DFT results

tetragonal Sc2Ga5InN8 (P-42m, No. 111) / DFT-PBEsol / volume: 12.5 Å³ per atom
monoclinic ZnMgCl4 (C2/m, No. 12), +0.8% (100) biaxial strain / PBE+D3(BJ) / volume: 22.0 Å³ per atom
SnPb2Si3Ge6 (P31m) / PET-OMat-S (machine-learned potential) / volume: 26.8 Å³ per atom
rhombohedral PbHgO3 (R32, No. 155), -1% (0001) biaxial strain / DFT-PBEsol / volume: 14.7 Å³ per atom
cubic BiTiSr2O6 (Fm-3m, No. 225) / DFT (LDA) / volume: 13.6 Å³ per atom
TiHfCN (P3m1) / DFT-PBEsol / volume: 11.2 Å³ per atom
cubic ruthenium ditelluride, +3% (001) biaxial strain / DFT-r2SCAN / volume: 23.4 Å³ per atom [experimental value: unstrained RuTe2 (Pa-3): volume 21.75 Å³/atom (diffraction)]
tetragonal magnesium tantalate (P-42_1m, No. 113) / SevenNet-0 (machine-learned potential) / volume: 11.9 Å³ per atom [experimental value: MgTa2O6 (P42/mnm): volume 11.38 Å³/atom (diffraction)]
orthorhombic SnCuO2 (Imma, No. 74) / PET-OMat-S (machine-learned potential) / volume: 18.5 Å³ per atom
monoclinic Sn3CuAu2 (C2/m, No. 12) / DFT-PBEsol / volume: 21.1 Å³ per atom
rhombohedral Bi2PdPtLa2 (R3m, No. 160) / DFT-PBE / volume: 28.5 Å³ per atom
trigonal Zn2CdS2Te (P3m1, No. 156), -1% (11-20) biaxial strain / DFT-PBEsol / volume: 23.5 Å³ per atom
rhombohedral ZrGe2N4 (R3m, No. 160) / DFT-PBEsol / volume: 11.3 Å³ per atom
orthorhombic ZnCd2STe2 (Imm2, No. 44), -2% (001) biaxial strain / DFT (LDA) / volume: 27.0 Å³ per atom
hexagonal Cs6S2ICl (P-6m2, No. 187) / DFT-r2SCAN / volume: 51.7 Å³ per atom
GeSi2O6 (C222), +1% uniaxial strain along [001] / DFT-r2SCAN / volume: 14.5 Å³ per atom
monoclinic zinc metastannate (C2/m, No. 12), uniaxial strain ε = +3.6% along [010] / DFT-r2SCAN / volume: 12.4 Å³ per atom
monoclinic Al4Ni3Pt (Pm, No. 6) / DFT-PBE / volume: 13.1 Å³ per atom
cubic Ga6La (Pm-3m, No. 221) / r2SCAN+rVV10 / volume: 27.8 Å³ per atom
rhombohedral ZnPbTe2 (R-3m, No. 166) / SevenNet-l3i5 (machine-learned potential) / volume: 29.4 Å³ per atom
monoclinic GaIn3Ag3Sb (Pm, No. 6) / DFT-r2SCAN / volume: 23.0 Å³ per atom
MgCu4O5 (I-4m2) / DFT-PBEsol / volume: 11.2 Å³ per atom
B2 NiAl (Pm-3m) / MACE-MPA-0 (machine-learned potential) / volume: 12.0 Å³ per atom [experimental value: volume 11.96 Å³/atom (diffraction)]
rhombohedral Al3InZn2O8 (R-3m, No. 166) / DFT-PBEsol / volume: 10.3 Å³ per atom
hexagonal WTiGe (P-62m, No. 189), external pressure of 3 GPa / DFT-PBEsol / volume: 15.2 Å³ per atom
cubic Na3SbSe4 (I-43m), +1.2% biaxial strain in the (001) plane / DFT-PBEsol / volume: 26.7 Å³ per atom [experimental value: unstrained Na3SbSe4 (I-43m): volume 26.38 Å³/atom (diffraction)]
B2 ZnMn, -2.4% (001) biaxial strain / PET-OMat-S (machine-learned potential) / volume: 13.7 Å³ per atom [experimental value: unstrained ZnMn (Pm-3m): volume 14.47 Å³/atom (diffraction)]
hexagonal niobium phosphide (P-6m2, No. 187) / DFT-PBEsol / volume: 15.6 Å³ per atom
cubic manganese telluride (Fm-3m, No. 225) / DFT-PBEsol (remark: not the ground state) / volume: 21.8 Å³ per atom [experimental value: MnTe (P63/mmc): volume 25.08 Å³/atom (diffraction)]
cubic GaTa3 (Pm-3n, No. 223) / BLYP / volume: 18.1 Å³ per atom
orthorhombic AlCuCo (Pmmm, No. 47) / MACE-MPA-0 (machine-learned potential) / volume: 14.8 Å³ per atom
Ga2Al2GeO8 (Cm), -0.8% biaxial strain in the (001) plane / SevenNet-l3i5 (machine-learned potential) / volume: 10.7 Å³ per atom